[PBEsol] PbSnO3 (R-3), at 9 GPa: volume = 14.3 Å³ per atom [lab value: PbSnO3 (Fd-3m) at ambient pressure: volume = 15.39 Å³/atom (diffraction)]
[SevenNet-0 (machine-learned potential)] Sr2AgGa3 (P-6m2) (remark: without LO-TO splitting): highest phonon wavenumber at q = 0 (without LO–TO splitting) = 169 1/cm
[PET-MAD-S 1.6 (machine-learned potential)] Zr6Ti4AgPd (I4/mmm): single-crystal elastic constant C44 = 53.25 GPa, Poisson's ratio (Hill) = 0.349, longitudinal sound velocity vl (polycrystalline) = 4.441 km s⁻¹, transverse wave speed cT in a polycrystalline solid = 2.138 km s⁻¹, Debye characteristic temperature from elastic data = 263.2 K
[PBEsol] WTa2VC3 (R3m): single-crystal elastic constant C33 = 498.5 GPa, single-crystal elastic constant C44 = 101.5 GPa, Poisson's ratio (Hill) = 0.301, longitudinal sound velocity vl (polycrystalline) = 6.063 km s⁻¹, transverse wave speed cT in a polycrystalline solid = 3.236 km s⁻¹, Debye characteristic temperature from elastic data = 480.8 K